First-principles data

1. Zr2InC MAX phase (P63/mmc): revTPSS calculated VBM–CBM gap 0.00 eV
2. Pt3MnO8 (C2/m): DFT (PBE) E_f -0.79 eV/atom
3. wurtzite SiGe (P6_3mc), uniaxial strain ∥ [1-100]: -2%: HSE06@PBE calculated direct band gap 1.006 eV
4. Mg2CdZn3O6 (Pmmm), -0.8% biaxial strain in the (001) plane: DFT (PBEsol) volume per atom 10.2 A^3/atom
5. L10 VIr: DFT-LDA electronic DOS in a window of about ±0.4 eV centered on the Fermi energy 1.064 states/eV per atom
6. YBiH2O4 (Pm): GW (G0W0@PBE) calculated direct band gap 4.338 eV
7. Ti2Pb4Sb2O13 (Imm2), (100) biaxial strain, ε = -0.75%: PET-OMat-S (machine-learned potential) energy difference ΔE with respect to the unstrained lattice 1.187 meV atom⁻¹, average in-plane stress (tensile positive) -1.841 GPa
8. Fe4GaAlB4 (Cmmm), no spin: SCAN calculated VBM–CBM gap 0.00 eV
9. IrOS (P3m1): rev-vdW-DF2 E_f -0.41 eV/atom
10. ZrHfO4 (I-4m2): DFT (PBEsol) E_f -3.58 eV/atom
11. InGaN2 (P3m1), external pressure of 0.5 GPa: DFT (PBE) (remark: without LO-TO splitting) highest-frequency Γ mode without LO–TO splitting 622 cm^-1
12. Si3Ge3N8 (Pm): r2SCAN meta-GGA volume per atom 11.3 A^3/atom
13. GaIn3Se3S (P3m1), applied [1-100]–[0001] shear of +4.5%: PET-OMAD-S+D3(BJ) (machine-learned potential) energy difference ΔE with respect to the unstrained lattice 2.109 meV atom⁻¹, τ_shear 0.540 GPa
14. Zn2STe (P3m1): HSE06 hybrid DFT calculated direct band gap 1.254 eV
15. Nb3AsP2 (Cm): r2SCAN meta-GGA E_f -0.99 eV/atom
16. NiPtIr2Si4 (Amm2): PET-OMat-S (machine-learned potential) (remark: without LO-TO splitting) highest-frequency Γ mode without LO–TO splitting 415 cm^-1
17. PdPtGeSi (Pmc2_1), uniaxial [001] strain of +1.6%, laterally clamped: DFT (PBEsol) electronic DOS in a window of about ±0.2 eV centered on the Fermi energy 0.245 states/eV per atom, energy difference ΔE with respect to the unstrained lattice 2.949 meV atom⁻¹, uniaxial stress (+ tensile, − compressive) 3.909 GPa
18. Ge2Ga2O5 (P-3m1): HSE06 hybrid DFT calculated VBM–CBM gap 1.41 eV
19. In2YLu (Fm-3m): r2SCAN meta-GGA electronic DOS in a window of about ±0.2 eV centered on the Fermi energy 0.532 states/eV per atom, average band velocity magnitude at EF 4.436 10⁵ m/s
20. AlGaNP (P3m1): MACE-MPA-0 (machine-learned potential) elastic stiffness coefficient c44 45.37 GPa
21. LaCsCl4 (R-3m), external pressure of 4.5 GPa: WC (remark: without LO-TO splitting) highest-frequency Γ mode without LO–TO splitting 274 cm^-1
22. Cd2Co3O5 (I-4m2): DFT (PBEsol) theoretical density 6.266 g cm⁻³, ⟨dNN⟩ 1.997 Å, lattice parameter a 3.309 Å, c-axis lattice parameter 23.31 Å, average of the 4 shortest interatomic distances from the Co site 1.922 Å
23. Sr2TiPbO6 (P4/mmm): DFT (PBEsol) (remark: doubtful) calculated VBM–CBM gap 0.34 eV
24. Zn2Na2O3 (P4_32_12), (100) biaxial strain, ε = +2%: PET-OMat-S+D3(BJ) (machine-learned potential) volume per atom 13.1 A^3/atom [measured: unstrained Zn2Na2O3 (P21/c): volume 12.91 Å³/atom (diffraction)]